First-principles data

Task: estimate the PBE result for Cu2AgTeS3Cl (Cm).
Answer: ΔH_f -0.22 eV atom⁻¹

Task: estimate the AM05 result for the TiTaGeSi3 (100) surface (C2) (8.4 Å slab).
Answer: workfunction 4.17 eV

Q: What does r2SCAN give for W2HfSnS8 (C2/m)?
A: The ΔH_f is -0.83 eV atom⁻¹.

Q: What does PBE give for chlorine incorporated on the tellurium sublattice (ClTe) (site 1 of 3) in a sheet of BiSb3S3Te3 (1 in every 6 substituted)?
A: The cell parameter a is 4.122 Å, the b lattice parameter is 7.294 Å, the z_max − z_min of the atomic positions is 7.230 Å, the mean distance between the dopant and its 6 nearest neighbours is 3.088 Å and the relative change in area per atom is 0.928 %.

Task: estimate the r2SCAN result for tin incorporated on the gallium sublattice (SnGa) (site 2 of 4) in Ga2AlSb3 (Pm) (1 in every 8 substituted).
Answer: cell parameter a 7.619 Å, b lattice parameter 4.400 Å, c 10.72 Å, mean distance between the dopant and its 4 nearest neighbours 2.845 Å and per-atom volume change ΔV/V_0 2.922 %

Q: What does r2SCAN give for a neutral Ru-on-Pt antisite in Ru3Pt (Imm2) (36-atom cell, Ru-rich)?
A: The formation enthalpy is -0.24 eV.

Task: estimate the PBEsol result for the (001) surface of beta-SbO2 (C2/c) (6.5 Å film) (remark: doubtful: the cells may differ in a second way, such as a distortion that only some of them made, so their differences needn't come from the stated change).
Answer: surface energy per unit area 1.54 J/m^2

Q: What does LDA give for the Ti4NbRu5 (101) surface (P4/m) (5.6 Å slab)?
A: The workfunction is 3.65 eV.

Q: What does PBE give for the Ni2In3 (10-10) surface (P-3m1) (3.8 Å slab)?
A: The workfunction is 4.19 eV.

Q: What does LDA give for B2PN (Cm)?
A: The B_0 is 239 GPa.

Task: estimate the SevenNet-l3i5+D3(BJ) (machine-learned potential) result for BiSbSe2Te (R-3m).
Answer: cell volume per atom 28.9 Å3/atom

Task: estimate the HSE06 result for the neutral tellurium vacancy (VTe) (site 4 of 4) in ordered MoS0.5Se0.5Te (P3m1) (supercell of 36 atoms).
Answer: calculated largest spacing between adjacent energy levels near the Fermi level 0.346 eV and calculated energy gap between occupied and unoccupied states 0.346 eV

Task: estimate the PBEsol result for the GaAl2Bi3 (010) surface (Imm2) (13.5 Å slab).
Answer: electron affinity 4.15 eV

Task: estimate the LDA result for the rock-salt titanium nitride (001) surface (10.5 Å slab) (remark: doubtful: it includes the strain energy of another functional's geometry).
Answer: surface energy per unit area 1.79 J/m^2

Task: estimate the SevenNet-0 (machine-learned potential) result for Ga4Al2P5As (Cm).
Answer: B_0 74 GPa

Q: What does PBEsol give for TiTaO4 (Cmmm) (under -1% of biaxial strain in the (100) plane ({110} on the underlying tetragonal axes)) (remark: doubtful)?
A: The density of states N(E) averaged over approximately E_F ± 0.4 eV is 0.486 states/eV per atom, the spin polarization near E_F is 10.90 % and the maximum local spin moment is 0.133 μB.

Task: estimate the PBEsol result for a neutral Pt vacancy in PtNiCuAl3 (P4mm) (24-atom cell).
Answer: density of states N(E) averaged over approximately E_F ± 0.4 eV 0.291 states/eV per atom

Q: What does PBE+D2 give for C3Si3N8 (Pm) (remark: doubtful: it includes the strain energy of another functional's geometry)?
A: The ΔH_f is -0.04 eV atom⁻¹.

Q: What does PBEsol give for La4Mn3FeSi4 (I-42m)?
A: The magnetic moment is 0.42 Bohr magnetons per atom.

Q: What does PBEsol give for zinc incorporated on the aluminum sublattice (ZnAl) (next to 2 As and 2 P) in Ga3Al3P5As (P1) (1 in every 6 substituted) (remark: doubtful: it includes the strain energy of another functional's geometry)?
A: The ΔE_sub is 1.22 eV.

Q: What does PBEsol give for nitrogen incorporated on the carbon sublattice (NC) (site 4 of 4) in ordered Si2.5Ge0.5C2 (Cm) (12.5% N substitution)?
A: The density of states N(E) averaged over approximately E_F ± 0.4 eV is 0.142 states/eV per atom.

Q: What does PBE+D3(BJ) give for a 2D sheet of ordered BiOCl0.75Br0.25 (Amm2) (2-layer)?
A: The cleavage energy E_cl is 0.39 J/m^2.

When Bi2Te3 (R-3m) is measured, the ionisation energy is 5.3 eV (photoemission threshold).
Q: What does LDA give for a sheet of Bi2Te3 (R-3m) (3 layers)?
A: The VBM depth below vacuum is 5.12 eV.

When Sc2Pt (Pnma) is measured, the volume is 20.24 Å³/atom (diffraction).
Task: estimate the PET-MAD-S 1.6 (machine-learned potential) result for Sc2Pt (Pnma).
Answer: cell volume per atom 20.2 Å3/atom